First-principles data

| Compound | Symmetry | Case | measured | Method | Remark | Result |
|---|---|---|---|---|---|---|
| YNbO₄ | No. 14 | +2.4% uniaxial strain along [001], other dimensions held | - | GGA-PBE | doubtful: the differences between the cells may be largely numerical noise or rounding | hole effective mass mh* harmonically averaged over directions 6.438 m_e |
| ZrCo₃B₂ | No. 191 | on the lattice of GdCo3B2 | - | GGA-PBEsol | - | magnetic moment 0.0 μ_B/atom |
| Ti2ZrNbGe2Si6 | C222 | - | - | GGA-PBEsol | - | density of states N(E) averaged over approximately EF ± 0.4 eV 0.292 states/eV per atom |
| ZrSe₂ | No. 164 | - | - | r2SCAN+rVV10 | - | cell volume per atom 26 Å3/atom |
| AgAlAs₂P₂ | No. 5 | at 0.5 GPa | - | MACE-MPA-0 (machine-learned potential) | - | cell volume per atom 21 Å3/atom |
| Ta₁₀Ge₃Si₃ | No. 42 | -1% uniaxial strain along [100] | - | r²SCAN | - | longest center-to-vertex distance in the Ta coordination polyhedron 3.188 Å; average lateral strain 0.290 % |
| ZrPt₃Si₂Ge₂ | No. 6 | - | - | TPSS | - | density of states N(E) averaged over approximately EF ± 0.2 eV 0.490 states/eV per atom |
| SnGe | No. 194 | - | - | revPBE | - | density of states N(E) averaged over approximately EF ± 0.2 eV 0.518 states/eV per atom; mean magnitude of the group velocity on the Fermi surface 9.780 10⁵ m/s |
| TaAl₅ | No. 182 | - | - | r²SCAN | - | E_f -0.2 eV atom⁻¹ |
| AuCuV₂Se₄ | No. 187 | at 5 GPa | - | GGA-PBE | - | cell volume per atom 18 Å3/atom |
| Sn₂Si₂SO₇ | No. 8 | - | - | GGA-PBE | - | computed Eg^dir 0.843 eV |
| CsLaMoO₅ | No. 129 | at 3 GPa | - | HSE06@PBE | - | computed energy gap 4.9 eV |
| HfTiS₆ | - | atomically thin sheet | - | r²SCAN | doubtful | VBM depth below vacuum 6.1 eV |
| MoTe2 | - | sheet, +0.8% uniaxial strain in its plane, at right angles to a shortest lattice vector | - | HSE06@PBE | - | computed Eg^dir 1.715 eV |
| InGa₅N₆ | No. 8 | +3% uniaxial strain along [100], other dimensions held | - | GGA-PBEsol | - | hole effective mass mh* harmonically averaged over directions 0.337 m_e; energy relative to the unstrained structure 10.07 meV/atom; σ (uniaxial, tension positive) 8.976 GPa |
| BSb3As4 | Amm2 | - | - | MACE-MPA-0 (machine-learned potential) | doubtful: it relaxed to a cell whose proportions differ from the given one's by over 8% | E_f 0.2 eV atom⁻¹ |
| face-centered cubic Ni | - | - | C12 147.3 GPa (cubic, single crystal, 298 K), C44 125 GPa (fcc), ordered moment 0.62 μB (for Ni, neutron scattering) | r²SCAN | - | C12 171.3 GPa; C44 146.9 GPa; maximum local spin moment 0.776 Bohr magnetons |
| MnFePt2 | Pmmm | - | - | MACE-MPA-0 (machine-learned potential) | - | cell volume per atom 14 Å3/atom |
| MgGePBi | R3m | - | - | GGA-PBE | - | mean magnitude of the group velocity on the Fermi surface 7.568 10⁵ m/s |
| SnC₂Si₉ | No. 143 | +2% biaxial strain in the (0001) plane | - | PET-OMAD-S (machine-learned potential) | - | energy relative to the unstrained structure 10.25 meV/atom; mean in-plane stress (negative in compression) 4.706 GPa |
| Li₂PbWO₆ | No. 83 | - | - | GW (G0W0 from PBE) | - | computed Eg^dir 0.615 eV |
| Rh₅Ni | No. 187 | - | - | GGA-PBEsol | - | E_f 0.1 eV atom⁻¹ |
| InGa₂AlO₆ | No. 8 | at 9 GPa | - | GGA-PBE | - | longest center-to-vertex distance in the O coordination polyhedron 2.310 Å; relative volume change -9.645 % |
| CsSi | No. 142 | +2.25% biaxial strain in the (100) plane, other dimensions held | - | GGA-PBE | - | computed Eg^dir 1.175 eV |